Simulation summary

LDA predicts that a substitutional gold impurity at the cobalt site (Au_Co) (4-fold site) in Co₇Ti₄Ge₆ (Im3̄m) (7.14% Au substitution) (remark: doubtful) has an average DOS within approximately ±0.4 eV of the Fermi level of 0.737 states/eV per atom.
PBEsol predicts that a (001) slab of TiHf₂N₃ (Immm) (4.7-Å-thick slab) has a work function Φ of 3.69 eV.
PBE predicts that a neutral tin interstitial (Snᵢ) in SnAl₄Cu₄Pd (Cm) (30 atoms/cell) has an average DOS within approximately ±0.4 eV of the Fermi level of 0.274 states/eV per atom.
PBEsol predicts that a substitutional bismuth impurity at the selenium site (Bi_Se) in a sheet of PtSnS₂Se₂ (25% Bi substitution) has a thickness d from the bottommost to the topmost atom of 3.365 Å, a doped-site bond distance d_avg, averaged over the 3 nearest neighbours of 2.849 Å and a relative change in area per atom of 1.210 %.
PBE predicts that SrBaF₄ (R3̄m) has a ΔHf of -3.89 eV per atom.
r2SCAN predicts that a neutral vacant carbon site (Va_C) in Zr₂CSn MAX phase (32 atoms/cell) has a mean outward displacement of first-shell atoms from the defect site of 0.074 Å and a max. displacement of host atoms of 0.076 Å.
revTPSS predicts that Al₃Ga₃Pt₂Pd₂La₂ (P3̄m1) (remark: doubtful: it includes the strain energy of another functional's geometry) has a La₂Pd₄Ga₃Al₃–La₂Pt₄Ga₃Al₃ mixing energy (P6/mmm endmembers as reference) of -4.569 meV per atom.
LDA predicts that a nanosheet of monoclinic indium(II) selenide (1 layer thick) has a calculated band-gap energy of 1.73 eV. Measurements on InSe (gamma, layered, R3m) find an optical gap of 1.9 eV (few layers, 2 layers, photoluminescence).
PBE gives neutral silver on the bismuth site (Ag_Bi) in BiAgK₂ (Cmcm) (32-atom supercell, referenced to the pure elements) (remark: doubtful: the k-mesh, or the interpolation on it, may be too coarse) a formation energy of 1.84 eV.
r2SCAN predicts that calcium carbodiimide (R3̄m) has a unit cell dimension a of 3.688 Å, a unit-cell edge length c of 14.83 Å, a crystal density of 2.284 g/cc, a mean NN distance of 1.539 Å and a shortest interatomic distance d_min of 1.230 Å. As measured, it has a = 3.67, c = 14.85 Å (CsCl2I type) and a density of 2.29 g/cm³ (trigonal, 293 K).
r2SCAN predicts that a (112̄0) slab of hexagonal lanthanum(III) oxide (P3̄m1) (7.8-Å-thick slab) has an ionisation energy of 4.10 eV.
PBE predicts that Se substituting for As (site 3 of 3) in Al2AsSb (P1) (1 in 6) has a substitutional energy of 0.31 eV.